Computed values

Within PBEsol, Rh₄W (No. 87) is found to have an E_f of -0.16 eV atom⁻¹. Experiment gives TaS2 (P63/mmc) a formation enthalpy of -354 kJ/mol (powder, Kubaschewski's thermochemical tables). 2H-TaS₂ (No. 194) was studied in rVV10, where its E_f equals -1.14 eV atom⁻¹. Within RPA@r²SCAN, GaNiPdTi (No. 216) is found to have an E_f of -0.60 eV atom⁻¹. Within r2SCAN, Sr5CaO6 (C2/m) is found to have an E_f of -3.04 eV atom⁻¹. ScYN₂ (No. 5) was studied in r2SCAN, where its E_f equals -2.06 eV atom⁻¹. PbTi₃ (No. 139) was studied in PBEsol, where its E_f equals -0.10 eV atom⁻¹. Sr2FeMoSe6 (Fm-3m) was studied in PET-OMat-S (machine-learned potential), where its E_f equals -0.70 eV atom⁻¹. Within r2SCAN, PbCuCe (No. 194) (remark: doubtful: it relaxed to a cell whose proportions differ from the given one's by over 8%) is found to have an E_f of -0.46 eV atom⁻¹.